Simulation summary

When KO2Ta (R3m, rhombohedral) is calculated with DFT-LDA, the lowest ω_opt(Γ) (< 0 if imaginary) is 125.1 cm^-1.
We ran DFT (PBEsol) on epsilon-tantalum nitride (P-62m, hexagonal) (+3% uniaxial strain along [1-100], other dimensions held) (remark: doubtful: the average over energy may be far from the value at the Fermi level itself, and can even change the other way) and found that its DOS within ~0.2 eV of E_F is 0.106 states/eV per atom.
We ran DFT-LDA on cubic perovskite barium zirconate and found that its conduction-band effective mass is 0.49 m₀.
When Ga3Ir2Mg2 (C2/m, monoclinic) (-2.4% biaxial strain in the (001) plane) is calculated with DFT (PBEsol), the DOS within ~0.2 eV of E_F is 0.341 states/eV per atom and the average in-plane stress (tensile positive) is -3.647 GPa.
When La2O12Sr2W2Zn (R-3, rhombohedral) is calculated with HSE06 hybrid DFT, the calculated minimum direct band gap is 4.781 eV.
We ran PET-OMat-S (machine-learned potential) on RuV10 (C2/m, monoclinic) (+1% biaxial strain in the (001) plane) and found that its energy difference ΔE with respect to the unstrained lattice is 0.996 meV/atom and its average in-plane stress (tensile positive) is 1.220 GPa.
We ran MACE-MPA-0 (machine-learned potential) on Au4Ag4Ge (I4/mmm) and found that its elastic modulus C44 is 30.02 GPa, its Poisson's ratio from the Hill-averaged bulk and shear moduli is 0.411, its polycrystalline longitudinal sound velocity is 2.998 km/s, its S-wave velocity of the polycrystalline material is 1.167 km/s and its elastic Debye temperature θ_D is 150.1 K.
As measured, Li3SbO4 (P2/c) has a volume of 9.49 Å³/atom (293 K, diffraction). When lithium orthoantimonate (C2/m, monoclinic) is calculated with AM05, the cell volume per atom is 9.6 Å³ per atom.
We ran MVS on Sc5Pt4Sn (P4/mmm) (+2.4% uniaxial strain along [100]) and found that its DOS within ~0.2 eV of E_F is 0.608 states/eV per atom.
We ran DFT (PBEsol) on ordered In0.6Al0.4P0.6Sb0.4 (Imm2, orthorhombic) (-1% uniaxial strain along [100]) and found that its cell volume per atom is 26.5 Å³ per atom.
When LaY3Ag2 (P4/mmm) (+3.6% uniaxial strain along [110], other dimensions held) is calculated with SevenNet-l3i5 (machine-learned potential), the energy difference ΔE with respect to the unstrained lattice is 7.555 meV/atom and the uniaxial stress (+ tensile, − compressive) is 2.318 GPa.
When LaP4ScY2 (Imma, orthorhombic) (Imma order with 62% unlike pairs) is calculated with PET-OMat-S (machine-learned potential), the cell volume per atom is 23.2 Å³ per atom.